First-principles data

- calcium tin selenide Ca$_{2}$SnSe$_{3}$ in P$\bar{3}$m1: r2SCAN+rVV10 ∂E$_{g}$/∂p -10.1 meV/GPa, calculated bandgap volume deformation potential α$_{V}$ 0.54 eV, calculated derivative of the smallest direct gap with respect to ln V 0.54 eV, bulk modulus −V(∂P/∂V) 54.0 GPa
- C6H14ClGdN10O7 in P-1: r2SCAN+rVV10 ∂E$_{g}$/∂p 59.8 meV/GPa, calculated bandgap volume deformation potential α$_{V}$ -1.13 eV, calculated derivative of the smallest direct gap with respect to ln V -1.08 eV, normalized volume derivative of the magnetic moment, (V/M)(dM/dV) 0.00, bulk modulus −V(∂P/∂V) 18.8 GPa
- LaCN$_{2}$Cl in P2$_{1}$/m: DFT-r2SCAN ∂E$_{g}$/∂p 24.9 meV/GPa, calculated bandgap volume deformation potential α$_{V}$ -1.98 eV, bulk modulus −V(∂P/∂V) 79.4 GPa
- Sr3Si2As4 in C2/c: r2SCAN+rVV10 ∂E$_{g}$/∂p -53.1 meV/GPa, calculated bandgap volume deformation potential α$_{V}$ 2.57 eV, calculated derivative of the smallest direct gap with respect to ln V 2.57 eV, bulk modulus −V(∂P/∂V) 48.3 GPa
- magnesium gallium selenide in I$\bar{4}$: r2SCAN+rVV10 ∂E$_{g}$/∂p 75.2 meV/GPa, calculated bandgap volume deformation potential α$_{V}$ -3.03 eV, calculated derivative of the smallest direct gap with respect to ln V -3.28 eV, bulk modulus −V(∂P/∂V) 40.3 GPa
- ZnSb2 in P21/c: r2SCAN+rVV10 ∂E$_{g}$/∂p 19.4 meV/GPa, calculated bandgap volume deformation potential α$_{V}$ -0.91 eV, calculated derivative of the smallest direct gap with respect to ln V -1.23 eV, bulk modulus −V(∂P/∂V) 46.8 GPa
- BaSc2(SeO3)4 in P-1: DFT-r2SCAN ∂E$_{g}$/∂p 17.3 meV/GPa, calculated bandgap volume deformation potential α$_{V}$ -0.65 eV, calculated derivative of the smallest direct gap with respect to ln V 1.08 eV, bulk modulus −V(∂P/∂V) 37.4 GPa
- lanthanum nickel iridium oxide LaNiIrO$_{6}$ in P312: r2SCAN+U ∂E$_{g}$/∂p -3.7 meV/GPa, calculated bandgap volume deformation potential α$_{V}$ 0.51 eV, calculated derivative of the smallest direct gap with respect to ln V 0.98 eV, normalized volume derivative of the magnetic moment, (V/M)(dM/dV) 0.59, bulk modulus −V(∂P/∂V) 137 GPa
- barium copper tin oxide Ba$_{4}$Cu$_{3}$SnO$_{9}$ in Pm$\bar{3}$n: DFT-r2SCAN ∂E$_{g}$/∂p 8.2 meV/GPa, calculated bandgap volume deformation potential α$_{V}$ -1.00 eV, calculated derivative of the smallest direct gap with respect to ln V -3.36 eV, normalized volume derivative of the magnetic moment, (V/M)(dM/dV) 0.21, bulk modulus −V(∂P/∂V) 123 GPa
- B1 magnesium selenide: DFT-r2SCAN ∂E$_{g}$/∂p 26.4 meV/GPa, calculated bandgap volume deformation potential α$_{V}$ -1.75 eV, calculated derivative of the smallest direct gap with respect to ln V -7.14 eV, bulk modulus −V(∂P/∂V) 66.2 GPa [experiment: bulk modulus 62.8 GPa (powder, energy-dispersive X-ray diffraction under pressure)]
- BaBe$_{2}$BO$_{3}$F$_{3}$ in P6$_{3}$: DFT-r2SCAN ∂E$_{g}$/∂p 83.3 meV/GPa, calculated bandgap volume deformation potential α$_{V}$ -4.59 eV, calculated derivative of the smallest direct gap with respect to ln V -4.59 eV, bulk modulus −V(∂P/∂V) 55.1 GPa
- Bi$_{3}$PS$_{3}$ in P2$_{1}$/m: r2SCAN+rVV10 ∂E$_{g}$/∂p -156 meV/GPa, calculated bandgap volume deformation potential α$_{V}$ 4.75 eV, calculated derivative of the smallest direct gap with respect to ln V 4.66 eV, bulk modulus −V(∂P/∂V) 30.5 GPa
- CuY$_{3}$GeSe$_{7}$ in P6$_{3}$: DFT-r2SCAN ∂E$_{g}$/∂p 23.8 meV/GPa, calculated bandgap volume deformation potential α$_{V}$ -1.25 eV, calculated derivative of the smallest direct gap with respect to ln V -1.32 eV, bulk modulus −V(∂P/∂V) 52.4 GPa
- C$_{16}$H$_{22}$N$_{2}$ in P$\bar{1}$: r2SCAN+rVV10 ∂E$_{g}$/∂p -71.8 meV/GPa, calculated bandgap volume deformation potential α$_{V}$ 0.89 eV, calculated derivative of the smallest direct gap with respect to ln V 0.47 eV, bulk modulus −V(∂P/∂V) 12.4 GPa
- tribarium tungstate in P1: DFT-r2SCAN ∂E$_{g}$/∂p 10.9 meV/GPa, calculated bandgap volume deformation potential α$_{V}$ -1.03 eV, calculated derivative of the smallest direct gap with respect to ln V -1.05 eV, bulk modulus −V(∂P/∂V) 94.7 GPa
- β-MnTe$_{2}$O$_{5}$: r2SCAN+U ∂E$_{g}$/∂p -77.4 meV/GPa, calculated bandgap volume deformation potential α$_{V}$ 4.59 eV, calculated derivative of the smallest direct gap with respect to ln V 4.74 eV, normalized volume derivative of the magnetic moment, (V/M)(dM/dV) 0.02, bulk modulus −V(∂P/∂V) 59.3 GPa